First-principles data

DFT-r2SCAN gives RaAg (#63) a shear modulus of 11 GPa and a Young's modulus of 28 GPa.

DFT-r2SCAN predicts that Mo8O15N (P-1) has a shear modulus of 129 GPa and a Young's modulus of 336 GPa.

r²SCAN+U gives K7Ba5Cu7O12 (C2/m) a shear modulus of 21 GPa and a Young's modulus of 56 GPa.

DFT-r2SCAN predicts that double perovskite Cs2AgInF6 (#225) has a shear modulus of 15 GPa and a Young's modulus of 41 GPa.

DFT-r2SCAN predicts that Ca4YScN4 (P3m1) has a shear modulus of 24 GPa and a Young's modulus of 63 GPa.

DFT-r2SCAN predicts that ZrTiIr4Zn2 (#123) has a shear modulus of 104 GPa and a Young's modulus of 271 GPa.

DFT-r2SCAN gives chalcopyrite BeSiN2 (I-42d) a shear modulus of 188 GPa and a Young's modulus of 447 GPa.

DFT-r2SCAN predicts that SrBi4Ta2O11Te (#26) has a shear modulus of 54 GPa and a Young's modulus of 130 GPa.

r²SCAN+rVV10 predicts that PdS2 (#166) has a shear modulus of 20 GPa and a Young's modulus of 53 GPa.

DFT-r2SCAN gives ScV2MoC3H (#12) a shear modulus of 125 GPa and a Young's modulus of 306 GPa.

DFT-r2SCAN predicts that ScRh2In (#123) has a shear modulus of 72 GPa and a Young's modulus of 189 GPa.

DFT-PBEsol predicts that Zr3PtAl2N (#227) has a shear modulus of 116 GPa and a Young's modulus of 286 GPa.

r²SCAN+rVV10 gives CdAl2SiN4 (Pnma) a shear modulus of 106 GPa and a Young's modulus of 269 GPa.

DFT-PBEsol gives Rh3Sn2Sb (P-62m) a shear modulus of 63 GPa and a Young's modulus of 165 GPa.

r²SCAN+rVV10 gives AuBiSb (P213) a shear modulus of 23.7 GPa and a Young's modulus of 64.8 GPa.

DFT-r2SCAN predicts that ZnSb2O4 (#135) has a shear modulus of 18 GPa and a Young's modulus of 49 GPa.

DFT-r2SCAN predicts that Pb3Ga4Al6GeO20 (#12) has a shear modulus of 62 GPa and a Young's modulus of 159 GPa.

r²SCAN+U predicts that LaCu3FeHfTi2O12 (P-1) has a shear modulus of 113 GPa and a Young's modulus of 287 GPa.

DFT-r2SCAN gives Na2LiAu2Sn2 (#115) a shear modulus of 22 GPa and a Young's modulus of 58 GPa.

DFT-PBEsol gives Ti6Sb2O (#164) a shear modulus of 34 GPa and a Young's modulus of 95 GPa.

DFT-r2SCAN predicts that monoclinic WO2 has a shear modulus of 142 GPa and a Young's modulus of 367 GPa.

r²SCAN+U predicts that MgFeV2O7 (#9) has a shear modulus of 32 GPa and a Young's modulus of 81 GPa.

DFT-r2SCAN predicts that ScNi2B2C (#123) has a shear modulus of 75 GPa and a Young's modulus of 202 GPa.

r²SCAN+U gives CrTaO4 (P2/m) a shear modulus of 78 GPa and a Young's modulus of 206 GPa. Experiment gives CrTaO4 (alloy, P42/mnm) a shear modulus of 107 GPa and a Young's modulus of 268 GPa.

DFT-r2SCAN gives ZrTaB4 (P6/mmm) a shear modulus of 229 GPa and a Young's modulus of 539 GPa.

DFT-r2SCAN gives CoGa2 (#225) a shear modulus of 44 GPa and a Young's modulus of 119 GPa.

DFT-r2SCAN predicts that CuS2 (Pa-3) has a shear modulus of 37 GPa and a Young's modulus of 98 GPa.

DFT-r2SCAN gives YMgIn3SnN6 (#4) a shear modulus of 51 GPa and a Young's modulus of 135 GPa.

r²SCAN+rVV10 predicts that AgTaI6 (R-3) has a shear modulus of 12 GPa and a Young's modulus of 30 GPa.

DFT-r2SCAN predicts that MoRu3B4 (#187) has a shear modulus of 180 GPa and a Young's modulus of 454 GPa.

DFT-r2SCAN gives Mg36Bi12N11 (#123) a shear modulus of 50 GPa and a Young's modulus of 122 GPa.

r²SCAN+rVV10 gives KCu3O2 (P-3m1) a shear modulus of 10 GPa and a Young's modulus of 26 GPa.